{"compound": "ordered Mg0.5Zn0.5O", "space_group": "P-4m2, No. 115", "method": "PET-OMat-S+D3(BJ) (machine-learned potential)", "volume [Å³/atom]": 12.0}
{"compound": "In2AlAs2Sb", "space_group": "I-4m2, No. 119", "method": "PET-MAD-S 1.6 (machine-learned potential)", "volume [Å³/atom]": 28.4}
{"compound": "Mg2Si", "space_group": "Fm-3m, No. 225", "system": "-0.75% biaxial strain parallel to (001)", "method": "DFT-r2SCAN", "volume [Å³/atom]": 20.9, "experiment": "unstrained Mg2Si (Fm-3m): volume = 21.34 Å³/atom (diffraction)"}
{"compound": "NbMo3N4", "space_group": "P-6m2, No. 187", "method": "MACE-MPA-0 (machine-learned potential)", "volume [Å³/atom]": 10.2}
{"compound": "Pd2AuSbSn", "space_group": "P3m1, No. 156", "method": "PET-MAD-S 1.6 (machine-learned potential)", "volume [Å³/atom]": 19.9}
{"compound": "K2MgCl4", "space_group": "I4/mmm, No. 139", "method": "DFT-PBEsol", "volume [Å³/atom]": 26.6}
{"compound": "rock-salt KH", "method": "DFT-PBE", "volume [Å³/atom]": 23.1, "experiment": "volume = 23.15 Å³/atom (diffraction)"}
{"compound": "HfWN", "space_group": "P3m1, No. 156", "method": "PW91", "volume [Å³/atom]": 13.8}
{"compound": "zinc-blende AlAs", "space_group": "F-43m", "system": "-0.75% biaxial strain in the (110) plane", "method": "CHGNet 0.3.0 (machine-learned potential)", "volume [Å³/atom]": 23.4, "experiment": "unstrained AlAs (F-43m): volume = 22.67 Å³/atom (diffraction)"}
{"compound": "Ta3TiC4", "space_group": "Pm-3m, No. 221", "method": "DFT-PBEsol", "volume [Å³/atom]": 10.7}
{"compound": "hcp Li", "space_group": "P63/mmc", "method": "DFT-PBE", "volume [Å³/atom]": 20.1, "experiment": "volume = 21.34 Å³/atom (78 K, diffraction)"}
{"compound": "CdH2O2", "space_group": "P-3m1", "method": "r²SCAN+D3(BJ)", "volume [Å³/atom]": 9.8, "experiment": "CdH2O2 (Cm): volume = 9.85 Å³/atom (diffraction)"}
{"compound": "rock-salt InTe", "method": "PBEsol+SOC", "volume [Å³/atom]": 29.3, "experiment": "volume = 29.22 Å³/atom (diffraction)"}
{"compound": "ordered Mg0.5Zn0.5S0.5Se0.5", "space_group": "P3m1, No. 156", "system": "-1% biaxial strain parallel to (0001)", "method": "DFT (LDA)", "volume [Å³/atom]": 21.5}
{"compound": "AlBPSb", "space_group": "P3m1, No. 156", "method": "PBEsol+SOC", "volume [Å³/atom]": 19.3}
{"compound": "cubic perovskite CsCaF3", "system": "at p = 6 GPa", "method": "DFT-PBEsol", "volume [Å³/atom]": 16.6}